Calculated properties

## rock-salt TaC (space group Fm-3m), -1.6% biaxial strain in the (110) plane
PBEsol results
density of electronic states g(E) within roughly 0.2 eV on either side of the Fermi level: 0.302 states/eV per atom
average electron speed at the Fermi level: 9.659 10⁵ m/s
polarization-averaged intraband plasma energy: 8.419 eV
ρ × λ (directional average): 6.846 10⁻¹⁶ Ω m²
average in-plane stress (σ_xx + σ_yy)/2 (tensile > 0): -11.59 GPa
measured: unstrained TaC (Fm-3m): plasma energy = 7.9 eV (fit to optical phase data)

## GeSi₇C₂ (space group R3m)
HSE12s results
computed band-gap energy: 0.00 eV

## As₂Se₃ (space group P-3m1), +0.8% biaxial strain parallel to (0001)
GAM results
computed band-gap energy: 0.55 eV
measured: unstrained As2Se3 (amorphous): optical gap = 1.76 eV (300 K, liquid quenched)

## Sr₄N₂ClI (space group R-3m)
PBEsol results
second-order elastic constant C33: 88.06 GPa
second-order elastic constant C44: 27.49 GPa
Poisson's ratio from the Hill-averaged bulk and shear moduli: 0.249
aggregate compressional wave velocity V_P: 4.405 km s⁻¹
aggregate shear-wave velocity V_S: 2.548 km s⁻¹
elastic Debye temperature θ_D: 290.7 K